Computed values

LAK gives BiNb [#109] a volume of 24.4 Å³ per atom. PET-MAD-S 1.6 (machine-learned potential) gives SrZn2P2 [P-3m1] a volume of 20.5 Å³ per atom. SevenNet-l3i5 (machine-learned potential) gives Zr3GeO8 [#71] a volume of 12.4 Å³ per atom. When Zr3GeO8 (I-42m) is measured, the volume is 10.91 Å³/atom (diffraction). PBE predicts that B1 NbC has a volume of 11.3 Å³ per atom. Experimentally, NbC (Fm-3m) has a volume of 11.16 Å³/atom (diffraction). r2SCAN gives Ru3ZrN4 [C2/m] a volume of 10.3 Å³ per atom. PET-OMat-S (machine-learned potential) predicts that Heusler InCo2Fe ([111] axis strained uniaxially by -1%) has a volume of 13.3 Å³ per atom. In experiments on unstrained InCo2Fe (Fm-3m), the volume is 11.67 Å³/atom (diffraction). r2SCAN gives MnSeO4 [Cmcm] (spins alternating (001) planes) a volume of 13.1 Å³ per atom. As measured, MnSeO4 (Pnma) has a volume of 13.39 Å³/atom (diffraction). PET-OMat-S (machine-learned potential) gives zinc-blende InP [F-43m] a volume of 26.5 Å³ per atom. In the lab, it shows a volume of 25.03 Å³/atom (diffraction).